Crystal, Symmetry, System, Functional, Theoretical energy band gap [eV], experimental value
B2PSb, R3m, -, PBE0, 1.60, -
Pd3TeS3Se2, Cm, -, r²SCAN-L, 0.00, -
InMn2CuS4, I-42m, -, HSE06, 2.40, -
Al2LuN3, Imm2, -, DD-PBE0, 3.59, -
InAgS2, C2/m, -, WC, 0.89, "InAgS2 (chalcopyrite, I-42d): band gap 1.9 eV (298 K, low-temperature form)"
Bi5Y3O4, C2, -, HSEsol, 0.00, -
Be2PN3, Cmc21, at 10 GPa, optPBE-vdW, 5.02, -
PbSe2, I4/mcm, -, PBEsol, 0.00, -
AgTiB, Cmcm, (100) plane strained biaxially by -2.4%, TM, 0.00, -
Cd3ZnTe4, P3m1, -, HSE06, 1.56, -
LiAgSrSi2, I-4m2, -, HSE06, 0.00, -
CaSrCs2Cl6, Fm-3m, -, DD-RSH-CAM, 8.51, -
CuIrBa2, R3m, -, HSE03+SOC, 0.00, -
InGaN2, R-3m, at 3 GPa, r²SCAN, 1.13, "In0.5Ga0.5N (alloy, wurtzite, P63mc): band gap 1.75 eV (film, 295 K, optical absorption)"
Ga2Zn2Ca2Sr, R-3m, -, AM05, 0.00, -
SnPbZnMgTe4, P2/m, -, PBEsol, 0.00, -
Al4NiSi, P4/mmm, lattice parameters set to PtAl4Si values, HSE06, 0.00, -
Al2InTi3, P4/mmm, -, HISS, 0.00, -
Sr2TaNbF14, Pm, +0.75% biaxial strain in the (001) plane, r²SCANh, 6.49, -
ordered NbW0.5Mo0.5, Pmmm, -, vdW-DF2, 0.00, -
InCuNi2, P4/mmm, -, r²SCAN+rVV10, 0.00, -
Ge2SSe2Te, P3m1, -, PBEsol+SOC, 0.00, -
B3 BeTe, -, "+1.5% shear, axes [110] and [001]", LDA, 1.86, "unstrained BeTe (zincblende, F-43m): band gap 2.7 eV"
VW3CN, Imm2, "under biaxial strain of +3% in the (010) plane, other dimensions fixed", r²SCAN, 0.00, -